Compound	Space group	Case	Theory	Remark	Result
Ag2SnTeS2	Imm2	-	r²SCAN+rVV10	-	G-modulus 11 GPa; Young's modulus 31 GPa
rhombohedral TaRh5Ga4	R-3m	-	r²SCAN	-	ΔEf -0.66 eV/atom
Nb5Cu	Cmmm	(112) surface	r²SCAN	-	WF 4.19 eV
rhombohedral NaInO2	R-3m	-	r²SCAN	-	r2SCAN-calculated ε_inf 3.58
orthorhombic GeSeCl2	Pnna	-	r²SCAN+rVV10	-	net magnetization 0.00 μ_B/atom
rhombohedral NiSi64	R-3m	-	r²SCANh	-	ΔEf 0.01 eV/atom
tetragonal Al2SiTe	I-42d	Sb substituting for Te	a hydrogen-like model (on r²SCAN's band mass)	a hydrogen-like estimate	deepest defect energy level (above the VBM or below the CBM, whichever is closer) 0.04 eV; dopant acceptor level above the VBM 0.04 eV
rhombohedral Zr8O3N2(01-15) slab	R-3m	-	r²SCAN	-	γ_surf 1.90 J m⁻²
triclinic Cu8HfTi15O40	P1	-	r²SCAN	-	ΔEf -2.64 eV/atom
cubic SrRh2O4	Fd-3m	-	r²SCAN	-	G-modulus 23.7 GPa; Young's modulus 67.9 GPa
hexagonal Ti2Be3Zn(11-20) slab	P63/mmc	-	r²SCAN	-	WF 4.68 eV
tetragonal La2InH2	I4/mmm	-	r²SCAN	-	ΔEf -0.73 eV/atom
monoclinic Pb4Zr3TiO12	Pm	-	derived from HSE06, and from the study of self-trapping (r²SCAN, with the carrier's self-interaction removed), with any spin-orbit correction	-	calculated Eg (incl. any SOC shift) − small electron polaron level depth 2.23 eV
tetragonal Ti3Mn2Rh(001) slab	P4/mmm	-	the study of adsorption in BEEF-vdW (on RPBE's structures)	-	BEEF-vdW error estimate for E_ads(O) 0.26 eV
YBO3	Cmcm	-	PBEsol ΔSCF, scaled to measurement	-	estimated energy of the first Ce³⁺ 4f–5d absorption band 3.47 eV
Y7NiNb8O32	P1	-	r²SCANh	the magnetic order is undecided	largest local moment 2.00 μ_B; volume magnetization μ0M 0.06 T